First-principles data

Formula	Symmetry	Case	experiment	Theory	Average volume per atom [Å3/atom]
Al₄Mn₃PdY₂	P4̄m2, no. 115	-	-	r²SCAN	19.0
Si₅Ge₆C	P3m1, no. 156	uniaxially strained by +1.5% along [0001]	-	PBEsol	20.1
Ag2CdSnSTe3	Cc	-	-	HSE06	31.6
Cu₅Co	C2/m, no. 12	-	-	MACE-MPA-0 (machine-learned potential)	11.8
Ga₂In₄Te₃Se₃	P3m1, no. 156	(0001)-plane biaxial strain: +1.2%	-	rev-vdW-DF2	31.6
MgBaPF	P4/nmm, no. 129	-	-	LDA	20.8
MgY2	I4/mmm	-	-	SevenNet-0 (machine-learned potential)	29.4
Al₂Bi₂BaO₇	R32, no. 155	-	-	PBEsol	17.6
W₂BaO₆	P3̄1m, no. 162	-	-	vdW-DF2	16.5
BaLi₂AsP	I4mm, no. 107	-	-	AM05	20.5
BaPdSn2	Pnma	-	-	r²SCAN	27.1
InAl2	P-3m1	-	-	r²SCAN	19.5
Au8Zn3	C2/m	-	-	HSE06	16.7
AlZnCoBa	R3m, no. 160	(112̄0)-plane biaxial strain: +1.5%	-	r²SCAN	23.3
lanthanum monogermanide	Cmcm, no. 63	-	-	PBEsol	26.0
Zn₃Au	Pmm2, no. 25	-	Zn3Au (Pm-3n): volume = 15.43 Å³/atom (diffraction)	PET-OMAD-S (machine-learned potential)	14.6
Pt₃PdLa₄Si₄	P1, no. 1	chemically ordered, P1	-	PBEsol	21.6
CoSrNaH₆	F4̄3m, no. 216	-	-	PBEsol	10.3
Fe3GaIn2	P4/mmm	-	-	MACE-MPA-0 (machine-learned potential)	15.3
LaCu4Sn2	I4/mcm	-	-	r²SCAN	18.2
plattnerite (lead dioxide)	-	(110)-plane biaxial strain: +0.5%	unstrained PbO2 (P42/mnm): volume = 13.88 Å³/atom (diffraction)	MACE-MPA-0 (machine-learned potential)	15.0
Ru2CuAl6	C2/m	+2.4% uniaxial strain along [100]	-	r²SCAN	13.9
Sc₄As₂Se₃	C2/m, no. 12	-	-	PBEsol	22.2
K2MgCoH6	P-3m1	at 10 GPa	-	HSE06	10.7
AlLuSi₂	P3̄m1, no. 164	-	-	HISS	18.7
HfPt6Ge6	P6/mmm	-	-	PET-OMat-S (machine-learned potential)	17.0
TaRuFeAl	F-43m	-	-	HSE06	13.6
In₄N₂AsSb	Pmm2, no. 25	-	-	rev-vdW-DF2	23.0
Al₃Ru	P6₃/mmc, no. 194	-	-	TM	15.1
Ga₁₃C₂	R3̄m, no. 166	-	-	PBEsol	19.3
C₂H₂BClF₃N	P1̄, no. 2	-	volume = 12.98 Å³/atom (173 K, diffraction)	rVV10	12.2
CoPd3Ni4	I4/mmm	-	-	PBEsol	12.1